DFT results

Crystal & Symmetry & System & Functional & Remark & Result & measured \\
\hline
Mg8Al & I4/mmm & - & HSE06 & - & enthalpy of formation 0.02 eV per atom & - \\
Mn6NiAs2 & P-62m & - & LDA & doubtful & magnetic moment 0.25 μ_B/atom & - \\
Hf4MnGa & P4/mcc & - & PBEsol+DMFT & - & calculated electronic band gap 0.00 eV & - \\
Co2Ag2Ir3 & Cm & - & PBEsol & - & distance from iridium to the closest atom in its first coordination shell 2.500 angstrom; largest Ir–ligand distance in the first coordination shell 3.097 angstrom & - \\
Cu6Hf2TaAs6 & P-31m & (11-20)-plane biaxial strain: -1.5% & r2SCAN & - & average volume per atom 16.4 Å3/atom & - \\
Ni3Al5 & C2/m & - & PET-OMat-S (machine-learned potential) & without LO-TO splitting & maximum zone-center phonon frequency (no LO-TO splitting) 376 cm^-1 & - \\
MnFeCo6Ga4 & I4/mmm & - & PBEsol & - & enthalpy of formation -0.24 eV per atom & - \\
V2Ti4C3N3 & P3m1 & - & r2SCAN & doubtful: two programs disagree under PBEsol & N(E) within ~0.4 eV of E_F 0.508 states/eV per atom; largest single-site spin moment (m_max) 0.626 μB & - \\
SbScO3 & R3m & - & PBEsol & - & average volume per atom 14.5 Å3/atom & - \\
Nb3TaCo4 & P4/mmm & - & MS-PBEl & doubtful & spin polarization near the Fermi level 19.96 % & - \\
Pt4CoAl5 & P4/mmm & - & HSE06 & - & magnetic moment 0.13 μ_B/atom & - \\
NbW4Mo2 & Cm & +1.5% biaxial strain in the (001) plane & r2SCAN & - & calculated electronic band gap 0.00 eV & - \\
YScGaN3 & Imm2 & - & HSE06 & - & calculated electronic band gap 2.04 eV & - \\
Cs4ZnCdSb2H2 & Pm & +1% uniaxial strain along [001], other dimensions held & r2SCAN & - & E_strain 0.174 meV/atom; σ (uniaxial, tension positive) 0.172 GPa & - \\
C10H10FeN4O10 & P-1 & - & mTASK & - & largest single-site spin moment (m_max) 3.790 μB & - \\
Ag3In & I4/mmm & under uniaxial strain of -0.8% in the [001] direction & LDA & - & N(E) within ~0.2 eV of E_F 0.292 states/eV per atom; average Fermi velocity 12.78 10⁵ m/s & - \\
Ta2Si (ditantalum silicide) & I4/mmm & - & HSE06 & - & elastic-constant Debye temperature T_D 368.8 K & - \\
Ag3AsSe4 & P-43m & - & r2SCAN & - & isotropic shear modulus μ (Hill approximation) 10.47 GPa; aggregate Young's modulus Y (VRH) 29.41 GPa; elastic constant C11 58.98 GPa; elastic constant C12 47.61 GPa; elastic constant C44 15.74 GPa; polycrystalline Poisson's ratio ν (Hill average) 0.405 & - \\
GeSb4S7 & P-3m1 & - & HSE06 & - & calculated electronic band gap 0.78 eV & - \\
Nb8Re & I4/mmm & - & HISS & - & average volume per atom 17.4 Å3/atom & - \\
orthorhombic lanthanum cuprate & - & - & PBEsol & - & 589 nm reflectivity 9.466 %; optical constant n at 589 nm 1.847; optical constant n at 193 nm 2.442; Im(ñ) at 193 nm 1.137 & - \\
BiTl2FeO6 & P1 & uud spin arrangement & r2SCAN & - & calculated electronic band gap 0.96 eV & - \\
CTe2 & R-3m & - & HSE06+D3 & doubtful & m_e* 0.87 m0 & - \\
BaAlBr6 & Fm-3m & at 3 GPa & rSCAN & - & N(E) within ~0.2 eV of E_F 1.117 states/eV per atom & - \\
InGeP & P6_3mc & (11-20)-plane biaxial strain: -4.5% & PBEsol & - & unit cell dimension a 3.589 angstrom; density 5.953 g/cc; average nearest-neighbor distance 2.552 angstrom; distance from indium to the closest atom in its first coordination shell 2.812 angstrom; out-of-plane strain normal to (11-20) 5.819 % & - \\
PbCdSnSe3 & Imm2 & - & MVS & - & calculated direct gap E_g,dir 1.050 eV & - \\
C6H18Cl2N2Pd & C2/m & - & rVV10 & - & average volume per atom 9.4 Å3/atom & volume 9.79 Å³/atom (diffraction) \\
C2Cl2FNS & P2_12_12_1 & - & LDA & - & calculated electronic band gap 3.66 eV & - \\
TaRuCu2 & Pmmn & - & SevenNet-l3i5 (machine-learned potential) & - & enthalpy of formation -0.18 eV per atom & - \\
Rh2VAl & Fm-3m & - & PET-OMat-S (machine-learned potential) & - & lowest zone-centre optic mode frequency (negative when imaginary) 130.5 cm^-1 & - \\
ZrAgSn & P-62m & - & PET-MAD-S 1.6 (machine-learned potential) & - & isotropic shear modulus μ (Hill approximation) 34.69 GPa; aggregate Young's modulus Y (VRH) 93.13 GPa; elastic constant C11 149.7 GPa; elastic constant C12 89.88 GPa; elastic constant C13 72.95 GPa; elastic constant C33 123.6 GPa & - \\
BeMg3S2Se2 & R3m & ε_biax = -2.25% in the (10-10) plane, all other strains zero & r2SCAN & - & harmonic mean of the directional hole effective masses 0.633 m0; E_strain 10.62 meV/atom; average in-plane stress (tensile positive) -3.525 GPa & - \\